Simulation summary

Calculations on GeSb₂Se₂Te₂ (space group #119) (pressurized to 1 GPa) with PBE yield a calculated energy band gap of 0.0 eV.
When MnO2 (P42/mnm) is measured, the volume is 9.25 Å³/atom (diffraction). Calculations on MnO2 (space group Pa-3) (spins ferromagnetic) with PBEsol yield a mean atomic volume of 8 Å³ per atom.
Measurements on LaAu2Si2 (I4/mmm) find a = 4.337, c = 10.18 Å (diffraction). With PBE, we obtain for LaAu2Si2 (space group I4/mmm) a unit-cell edge length a of 4.387 Å, a c-axis lattice parameter of 10.29 Å, a density of 9.874 g/cc and a mean NN distance of 2.651 Å.
When unstrained InAs (zincblende, F-43m) is measured, the highest zone-centre phonon is 217.4 cm⁻¹ (300 K, polarized micro-Raman). Calculations on zinc-blende indium monoarsenide (+2% [111] uniaxial strain, lateral dimensions fixed) with PBEsol (remark: without LO-TO splitting) yield an ω_max(Γ) of 204 cm-1.
With CHGNet 0.3.0+D3(BJ) (machine-learned potential), we obtain for MgHgI4 (space group P-4m2) (-1.5% biaxial strain in the (001) plane) a mean atomic volume of 39 Å³ per atom.
With PBE, we obtain for TaCrN2 (space group P3m1) a mean atomic volume of 12 Å³ per atom.
With PBE, we obtain for ScHf₂TaO₈ (space group #82) (+2% (001) biaxial strain) (remark: doubtful) a hole effective mass m_h* harmonically averaged over directions of 1.660 m_0.
Calculations on SnReS2Se2 (space group P3m1) with PBE+D3(BJ) yield an enthalpy of formation of -0.2 eV per atom.
With PET-MAD-S 1.6+D3(BJ) (machine-learned potential), we obtain for K₂AgAlCl₆ (space group #225) a mean atomic volume of 25 Å³ per atom.
With PBE, we obtain for In₂ClBr (space group #123) a hole effective mass m_h* harmonically averaged over directions of 0.274 m_0.
With r2SCAN, we obtain for La₂MnSiO₆ (space group #2) (remark: not the ground state) a largest local spin magnetic moment μ_spin of 4.147 μ_B.
Calculations on ZrTiO4 (space group I-4m2) (+1.2% uniaxial strain along [110]) with PBEsol yield a mean ε_trans of -0.498 %.
With PBEsol, we obtain for Mg2SnGeO6 (space group Cm) (-0.5% biaxial strain in the (100) plane) a unit-cell edge length a of 12.86 Å, a b-axis length of 3.133 Å, a c-axis lattice parameter of 5.965 Å, a density of 4.740 g/cc, a mean NN distance of 1.869 Å and a shortest Ge nearest-neighbour distance of 1.715 Å.
With EAM (force field), we obtain for FePt2Ni4 (space group R-3m) (-2.4% biaxial strain in the (0001) plane) a strain energy E_s of 16.00 meV atom⁻¹ and a ⟨σ_∥⟩ (tension positive) of -9.400 GPa.
With PBEsol, we obtain for PtNi₃GeSi₃ (space group #6) a shortest Ge nearest-neighbour distance of 2.362 Å and a d_max from Ge to its first coordination shell of 2.574 Å.
Calculations on Mn₂Cu₃ (space group #12) with PBEsol yield a shortest Cu nearest-neighbour distance of 2.530 Å and a d_max from Cu to its first coordination shell of 2.621 Å.
With r2SCAN, we obtain for NaCrMnO₄ (space group #62) a magnetization M of 0.9 Bohr magnetons per atom.
Calculations on a nanosheet of Hg₂CrO₄ (constrained to the Hg₂MoO₄ lattice) with r2SCAN (remark: doubtful) yield a calculated lowest direct band-gap energy E_dir of 2.224 eV.
With GFN1-xTB (tight binding), we obtain for In3PAs2 (space group I-4m2) a wavenumber of the lowest-lying optical phonon at the Brillouin zone centre (negative if imaginary) of 23.36 cm-1.
With HSEsol, we obtain for a nanosheet of vanadium(IV) selenide (VSe₂) (remark: doubtful) a magnetization M of 0.4 Bohr magnetons per atom.
Calculations on WMo₃SeTe₇ (space group #6) with r2SCAN+rVV10 yield a mean atomic volume of 26 Å³ per atom.
Calculations on Ge₂ZrSiO₆ (space group #25) with PBE yield a conduction-band effective mass of 0.38 m_0.
Experimentally, unstrained Nb2InC (P63/mmc) has a band gap of 0 eV (a metal, no gap). Calculations on niobium indium carbide MAX phase (+1.5% (112̄0) biaxial strain) with PBEsol yield a calculated energy band gap of 0.0 eV.
With PET-OMat-S (machine-learned potential), we obtain for Sc2TaNbO8 (space group P2) a mean atomic volume of 12 Å³ per atom.